| formula | space group | system | theory | volume [Å3/atom] | measured |
|---|---|---|---|---|---|
| TiAuAl | P63/mmc | +0.75% biaxial strain in the (10-10) plane | GGA-PBEsol | 16.1 | - |
| CoCuGa2Sr | P4/mmm, #123 | - | LDA | 18.4 | - |
| Cs2KPb2Cl8 | P-1 | - | GGA-PBEsol | 44.8 | - |
| HfMgNi4 | F-43m, #216 | -1.2% equibiaxial strain in (001) | r²SCAN | 12.8 | - |
| perovskite magnesium metagermanate | Pnma, #62 | - | r²SCAN | 9.2 | MgGeO3 (C2/c): volume 10.88 Å³/atom (293 K, diffraction) |
| Pd3Ni3Ag2AuSn6 | R3 | - | HSE | 18.0 | - |
| KAg2PCl6 | R3 | - | rev-vdW-DF2 | 30.1 | - |
| GeO6TaY | P-31c, #163 | - | GGA-PBEsol | 12.1 | - |
| CCuNO | Cm, #8 | +2.4% uniaxial strain parallel to [010] | PET-MAD-S 1.6 (machine-learned potential) | 13.4 | - |
| Hg6S4SeTe | P3m1, #156 | - | r²SCAN | 28.2 | - |
| Mo3C2 | Cmcm | - | r²SCAN | 11.3 | - |
| Cu2O3Sr | Pmmn, #59 | +0.8% equibiaxial strain in (010) | PET-MAD-S 1.6 (machine-learned potential) | 13.3 | - |